Calculated properties

* HgPbSe2 (space group P3m1), wavelength: 980, thickness: 1000, diameter: 20, bias: 1, gap: HSE06, bands: hse06: AMSET (on HSE06's bands) electron drift mobility in the photodiode 201.3 cm²/(V s), photodiode hole mobility μh 17.0 cm²/(V s)
* Ti2BiKO6 (space group I4mm): r²SCAN modulus of rigidity 32 GPa, Young's modulus E 82 GPa [measured: Ti2BiKO6 (alloy, P4mm): Young's modulus = 120 GPa (dynamic mechanical analysis)]
* LiBiO2 (space group Iba2), (100) surface: r²SCAN E_vac − E_VBM 5.36 eV
* Lu2CrTh3O12 (space group Cm): Boltzmann equation in r²SCAN wave-like tunneling fraction of the lattice thermal conductivity at 300 K from the Boltzmann transport equation with r2SCAN 15.80 %, maximum-to-minimum directional phonon thermal conductivity ratio at 300 K from the r²SCAN functional 1.1, minimum over directions of the r2SCAN lattice thermal conductivity (LTC) at 300 K 2.40 W/m·K, mode-averaged phonon linewidth normalized by frequency at 300 K with the r2SCAN meta-GGA 2.6 %, average lattice thermal conductivity at 300 K from the Boltzmann transport equation with r2SCAN 2.48 W/m·K
* TaCrN2(10-10) (space group P63/mmc): GGA-PBEsol surface energy 2.58 J/m2
* Be12Rh3NbLa2 (space group P6/mmm): r²SCAN ρ(300 K) for 8 nm × 8 nm wire from r2SCAN 21.7 micro-ohm cm
* ordered Mg0.75Hg0.25Te (space group P-43m): HSE06 calculated bandgap 1.99 eV
* MgAg2SiTe4 (space group I-4), temperature: 300: r²SCAN+rVV10 r2SCAN Boltzmann-transport lattice thermal conductivity κl along the best-conducting direction at 300 K 0.86 W/m·K, isotropic average of the lattice thermal conductivity tensor at 300 K without isotopic disorder (phonon Boltzmann equation, r2SCAN meta-GGA) 0.85 W/m·K, r2SCAN BTE 4ph share of heat-carrying phonon scattering at T = 300 K 27.7 %, r2SCAN BTE mean free path Λ50 at 50% thermal conductivity accumulation at 300 K 30.5 nm, phononic thermal conductivity κph parallel to the crystallographic a axis at 300 K from the BTE at the r2SCAN level 0.86 W/m·K, κL along b at 300 K (r2SCAN, phonon BTE) 0.86 W/m·K